Simulation summary

compound	symmetry	system	functional	remark	electron affinity (EA) [eV]	lab value
wurtzite AlAs	P63mc	(11-20) surface, 10.1 Å film	DFT (PBE)	-	3.88	AlAs (F-43m): electron affinity = 3.5 eV (300 K)
rutile magnesium fluoride(0 0 1)	-	6.2 Å slab	DFT (PBE)	-	2.14	-
TiSiC2	P63mc	(10-10) surface, 14.0 Å film	DFT (PBE)	-	4.29	-
ordered GaP0.4As0.6(1 0 0)	Imm2, no. 44	7.9 Å slab	DFT-LDA	-	4.32	-
NaCaLaI6(11-20)	P312, no. 149	11.9 Å slab	DFT (PBE)	-	3.88	-
Sc2CSe(11-20)	P3m1, no. 156	3.8 Å slab	DFT (PBE)	-	3.73	-
ordered In0.5Ga0.5P0.5Sb0.5(11-20)	P3m1, no. 156	8.4 Å slab	DFT (PBEsol)	-	3.93	-
α-PbF2	Pnma	(001) surface, 11.5 Å film	revTPSS	-	1.82	-
MoO3 (molybdic oxide)	-	Ta on the Mo site in a sheet, dopant: Ta, 25%	DFT (PBE)	doubtful	8.01	-
wurtzite ZnTe	P63mc	(11-20) surface, 6.4 Å film	DFT (PBEsol)	-	3.55	ZnTe (F-43m): electron affinity = 3.5 eV (approximate value)
In3P2Sb(1 0 0)	I-4m2, no. 119	10.8 Å slab	DFT (PBEsol)	-	4.13	-
YScInN3	Imm2	(010) surface, 7.0 Å film	DFT (PBEsol)	-	2.79	-
Bi3SbSe3Te3	Pm	sheet, 2 layers	DFT-LDA	doubtful	5.00	-
β-Si3N4	P63/m	(0001) surface, 4.4 Å film	DFT-LDA	-	4.90	Si3N4 (amorphous): electron affinity = 2.1 eV
ordered Sn0.5Ge0.5(0001)	R-3m, no. 166	hydrogen-terminated film, 7.2 Å thick	DFT-LDA	-	4.62	-
CdInAlO4(11-20)	R3m, no. 160	8.3 Å slab	PBE+D3	-	4.55	-
Mg2SnZnO4(1 1 0)	I4mm, no. 107	6.5 Å slab	DFT (PBEsol)	-	2.66	-
InGa2Al2Sb5	R3m	(11-20) surface, 6.7 Å film	DFT (PBE)	-	4.58	-
ordered Ga0.5In0.5As0.5Sb0.5(11-20)	R3m, no. 160	8.6 Å slab	DFT (PBEsol)	-	3.92	-
PbSnSSe(11-20)	R3m, no. 160	8.4 Å slab	DFT (PBEsol)	-	3.59	-
HInO2(1 0 0)	Pmn2_1, no. 31	6.7 Å slab	DFT (PBE)	-	5.10	-
stishovite (silicon dioxide)	P4_2/mnm, no. 136	(0 0 1)-oriented surface, 4.0 Å slab	HSE06@PBE	-	4.47	SiO2 (phase not stated): electron affinity = 0.9 eV
BN (boron nitride)	Fmm2, no. 42	nanosheet, 3-layer stack	WC	-	2.08	BN (cubic, F-43m): electron affinity = -0.3 eV
InSe	R3m	sheet, 2 layers	PBE+D4	-	4.68	InSe (layered, R3m): electron affinity = 4.45 eV (few layers)